First-principles data

When monoclinic AlNbO4 [C2/m] (-1.2% uniaxial strain along [100]) is calculated with GGA-PBEsol, the calculated Eg is 3.53 eV.
We ran PBE+U on Ba2TiSnO6 [P4/mmm] (at 8 GPa) and found that its harmonic average of the effective mass of holes over crystal directions is 1.051 m₀.
We ran MACE-MPA-0 (machine-learned potential) on rhombohedral Ru4GeSi3 [R3] (uniaxial strain ε = +0.75% along [0001]) and found that its ΔE vs. the undeformed cell is 0.740 meV per atom and its σ_uniaxial (tensile > 0) is 2.305 GPa.
When hexagonal Ti3Co3Ge2Si [P-6] (+3% biaxial strain in (10-10), no Poisson relaxation) is calculated with GGA-PBE, the magnetization M is 0.06 μ_B/atom.
We ran GGA-PBEsol on tetragonal TlCuMnN2 [P-4m2] and found that its electronic density of states near the Fermi level (within about 0.2 eV) is 0.513 states/eV per atom, its spin polarization near EF is 43.44 % and its maximum local spin moment is 2.527 μ_B.
We ran WC on In2Ni3Sn2 [C2/m] (remark: doubtful: it includes the strain energy of another functional's geometry) and found that its ΔHf is 0.02 eV/atom.
We ran DFT-LDA on orthorhombic AlB3N4 [Imm2] and found that its calculated lowest direct bandgap is 2.670 eV.
We ran PBE0 on tetragonal HZO [P-4m2] and found that its calculated Eg is 6.67 eV.
When trigonal In2AlN3 [P-3m1] (at 8 GPa) is calculated with PW91, the average electron effective mass is 0.16 m₀.
When LiMnPO4 [Pnma] is calculated with PET-OMat-S (machine-learned potential), the volume is 11.2 Å³/atom. Measurements on LiMnPO4 (Pnma) find a volume of 10.81 Å³/atom (diffraction).
When In2PAs [Pm] (Pm order with 44% unlike pairs) is calculated with GGA-PBEsol, the ΔHf is -0.21 eV/atom.
When monoclinic Si5GeSb8 [Pm] (uniaxial strain ε = +3% along [100]) is calculated with SCAN (remark: doubtful), the electronic density of states near the Fermi level (within about 0.4 eV) is 0.306 states/eV per atom.
We ran GGA-PBEsol on cubic FeCoNi2 [Fm-3m] and found that its ΔHf is 0.14 eV/atom.
We ran GFN1-xTB (tight binding) on 4H diamond (carbon) and found that its elastic tensor component C44 is 454.7 GPa, its Poisson's ratio (Voigt–Reuss–Hill average) is 0.135, its Vickers hardness predicted by an empirical model is 77.14 GPa, its isotropic aggregate VP is 18.39 km s⁻¹, its S-wave velocity of the polycrystalline material is 11.95 km s⁻¹ and its elastic-constant Debye temperature TD is 2200 K. Experiment gives C (Fd-3m) a Vickers hardness of 96 GPa. Experiment gives C (diamond, Fd-3m) a Poisson's ratio of 0.07 (CVD), a longitudinal speed of sound of 18.2 km/s (298 K), a transverse speed of sound of 12.3 km/s (derived from measured elastic constants) and a Debye temperature of 2200 K (approximate value).
When Re3B [Cmcm] is calculated with GGA-PBEsol, the cell length a is 2.882 Å, the b is 9.338 Å, the unit cell dimension c is 7.278 Å, the ρ is 19.31 g/cm3, the average nearest-neighbor distance is 2.223 Å and the shortest bond length from B to its first coordination sphere is 2.209 Å. Measurements on Re3B (Cmcm) find a = 2.89, b = 9.313, c = 7.258 Å (diffraction, on the paper's own axes) and a density of 19.36 g/cm³ (orthorhombic, theoretical density from lattice).
When SnTiSSe3 [P3m1] is calculated with r2SCAN+D3(BJ), the volume is 23.4 Å³/atom.
We ran PET-OMAD-S (machine-learned potential) on InGaAl2Sb4 [Pm] and found that its modulus of rigidity (Hill average) is 26.53 GPa, its modulus of elasticity (Hill average) is 67.44 GPa, its Poisson's ratio (Voigt–Reuss–Hill average) is 0.271, its Vickers hardness predicted by an empirical model is 4.005 GPa, its isotropic aggregate VP is 4.120 km s⁻¹ and its S-wave velocity of the polycrystalline material is 2.308 km s⁻¹.
When NbSi7C8 [R3m] is calculated with SevenNet-l3i5 (machine-learned potential), the ΔHf is -0.18 eV/atom.
When CrVCN [P4/mmm] is calculated with MACE-MPA-0 (machine-learned potential), the incompressibility is 282 GPa.
We ran GGA-PBEsol on CoFe [Pm-3m] and found that its magnetization M is 2.21 μ_B/atom. In experiments on it, the saturation moment per atom is 2.35 μB (CuZn type, 0 K, ordered state).
We ran HSE06@PBE on vacancy-ordered double perovskite rubidium hexabromostannate and found that its calculated lowest direct bandgap is 2.210 eV.
When IrCuAl2 [Cmmm] is calculated with LAK, the calculated Eg is 0.00 eV.
We ran DFT-LDA on monoclinic TaNbRe2 [C2/m] and found that its calculated Eg is 0.00 eV.
When rhombohedral B7N4P3 [R3m] (under biaxial strain of -0.75% in the (0001) plane) is calculated with PET-MAD-S 1.6 (machine-learned potential), the ΔE vs. the undeformed cell is 1.419 meV per atom and the mean in-plane stress (negative in compression) is -3.785 GPa.